Computed values

1. delta-UGd6O12: PBEsol theoretical density 8.356 g/cm^3, mean NN distance 2.182 angstrom, lattice parameter a 10.00 angstrom, c lattice constant 9.455 angstrom, ⟨dNN⟩ (Gd site, 7-fold coordination) 2.374 angstrom
2. ZrMn2Zn3 [P4/mmm]: r2SCAN atomic volume 16 A^3/atom
3. tetragonal Ga2Co [P4/mmm]: HSEsol theoretical E_gap 0.0 eV
4. orthorhombic SnIn2Se [Amm2]: PBEsol total-energy difference E − E(ordered I-42d) 45.86 meV per atom
5. tetragonal CH4N2Se [P-421m], under biaxial strain of +1% in the (001) plane: HSE06+D3 lattice parameter a 6.306 angstrom, c lattice constant 5.710 angstrom, theoretical density 1.799 g/cm^3, mean NN distance 1.159 angstrom, shortest Se nearest-neighbour distance 1.862 angstrom, largest Se–ligand distance in the first coordination shell 1.862 angstrom
6. orthorhombic Bi2TeO6 [Cmce], under biaxial strain of -1% in the (100) plane: GAM energy relative to the unstrained structure 2.310 meV per atom, direction-averaged in-plane stress σip (positive for tension) -2.249 GPa
7. tetragonal Zn3Au4Ti [I41/amd]: LDA (remark: doubtful: it includes the strain energy of another functional's geometry) total-energy difference E − E(ordered P4/mmm) 17.16 meV per atom
8. orthorhombic InRuMg [Amm2]: vdW-DF-cx formation energy 0.0 eV per atom
9. aluminum nitride: PBEsol+D3(BJ) directional harmonic mean hole mass ⟨1/mh*⟩⁻¹ 0.682 mₑ
10. tetragonal V2Se [P4/nmm], +1.6% axial strain in the [001] direction: rev-vdW-DF2 atomic volume 16 A^3/atom
11. monoclinic Cu5CoPt4 [C2/m]: EAM (force field) compression modulus 179 GPa
12. tetragonal NiRb2Cl5 [I4mm]: r2SCAN+SOC magnetization M 0.1 μ_B/atom
13. rhombohedral sodium indate [R-3m], uniaxially strained by -2.4% along [1-100], zero transverse strain: r2SCAN energy relative to the unstrained structure 5.618 meV per atom, uniaxial stress (+ tensile, − compressive) -5.942 GPa
14. trigonal ZrYSbO6 [P-31m]: vdW-DF-cx (remark: doubtful: it includes the strain energy of another functional's geometry) formation energy -2.8 eV per atom
15. rhombohedral Ta2TiNb2C5 [R3m], under 8 GPa pressure: PBEsol atomic volume 11 A^3/atom
16. trigonal Bi2In2Au5Co [P3m1], under 1 GPa pressure: PBEsol+DMFT maximum dynamically screened moment of a d shell in the paramagnetic state 0.402 μ_B, largest instantaneous d-shell magnetic moment 1.445 μ_B, m*/m_band 1.325
17. orthorhombic NiCo4 [Immm]: EAM (force field) compression modulus 220 GPa
18. monoclinic C6H10S2 [P21/c], under biaxial strain of +1.5% in the (001) plane: PET-OMAD-S+D3(BJ) (machine-learned potential) energy relative to the unstrained structure 0.222 meV per atom, direction-averaged in-plane stress σip (positive for tension) 0.214 GPa
19. monoclinic Hf3S5Se [Cm]: rev-vdW-DF2 atomic volume 22 A^3/atom
20. tetragonal Np2Se5 [P42/nmc]: rVV10 (remark: doubtful: the k-mesh, or the interpolation on it, may be too coarse) magnetization M 0.9 μ_B/atom
21. monoclinic Sn4CdPbS6 [P2/m], under 8 GPa pressure: PBEsol atomic volume 21 A^3/atom
22. FeB4 [Pnnm], -1.5% biaxial strain in the (001) plane: PBEsol electronic density of states near the Fermi level (within about 0.2 eV) 0.344 states/eV per atom, energy relative to the unstrained structure 6.575 meV per atom, direction-averaged in-plane stress σip (positive for tension) -10.31 GPa
23. MnSn6 [Cmcm], at 2 GPa: PBEsol atomic volume 23 A^3/atom
24. orthorhombic RuFe2Sc3Si3 [Amm2], under biaxial strain of -1.2% in the (001) plane: PBEsol lattice parameter a 3.343 angstrom, b lattice parameter 11.31 angstrom, c lattice constant 6.775 angstrom, theoretical density 5.601 g/cm^3, mean NN distance 2.466 angstrom, shortest Sc nearest-neighbour distance 2.610 angstrom
25. wurtzite mercury selenide: PBEsol atomic volume 29 A^3/atom; vs experimental value: HgSe (F-43m): volume = 28.15 Å³/atom (diffraction)
26. orthorhombic Ti2Ba3O7 [Imm2], under biaxial strain of -3% in the (010) plane, other dimensions fixed: HSE06 theoretical minimum vertical band gap 3.493 eV
27. FeNi2Al3 [P4/mmm]: PET-OMat-S (machine-learned potential) Hill shear modulus 86.92 GPa, E_VRH 221.6 GPa, elastic modulus C11 228.8 GPa, elastic modulus C12 139.8 GPa, elastic modulus C13 125.5 GPa, elastic modulus C33 236.8 GPa
28. tetragonal Al2ZnLaSi [I4mm]: PET-OMAD-S (machine-learned potential) elastic modulus C44 34.80 GPa, Poisson's ratio from the Hill-averaged bulk and shear moduli 0.322, polycrystalline longitudinal sound velocity 4.944 km/s, S-wave velocity of the polycrystalline material 2.536 km/s, Debye temperature (elastic) 318.4 K
29. tetragonal GaHgIr2 [P42/mmc]: PBEsol (remark: doubtful: two programs disagree under PBEsol) total-energy difference E − E(ordered Fm-3m) -57.74 meV per atom
30. C16H4Cl4N4 [P-1], at 6 GPa: r2SCAN+D3(BJ) (remark: doubtful) electron band mass 0.95 mₑ
31. monoclinic TiGeSi2O8 [Pm]: HSE06 theoretical minimum vertical band gap 3.003 eV, directional harmonic mean hole mass ⟨1/mh*⟩⁻¹ 1.491 mₑ
32. Zn2SnSiSb4 [I-4]: optPBE-vdW formation energy 0.0 eV per atom